Simulation summary

When ZrPtS4 (No. 10) (-2% biaxial strain parallel to (100)) is calculated with PBE+rVV10L (remark: doubtful), the effective mass of electrons is 0.41 mₑ. We ran GW (G0W0 from PBE) on diamond (C) ((001) biaxial strain, ε∥ = +1%, ε⊥ = 0) and found that its calculated minimum direct band gap is 7.138 eV. As measured, unstrained C (Fd-3m) has a smallest direct gap of 7.3 eV (ultraviolet reflectance with Kramers-Kronig analysis). When Ba2CaWO6 (No. 87) (+2.4% biaxial strain parallel to (110)) is calculated with PBEsol (remark: without LO-TO splitting), the highest phonon wavenumber at q = 0 (without LO–TO splitting) is 792 1/cm. In experiments on unstrained Ba2CaWO6 (I4/m), the highest zone-centre phonon is 834 cm⁻¹ (powder, Raman). We ran PBEsol on B2 CoSi and found that its a is 2.753 Å, its volumetric mass density is 6.926 g/cc and its nearest-neighbor distance averaged over all atoms is 2.384 Å. Measurements on CoSi (B20, P213) find a density of 6.5 g/cm³.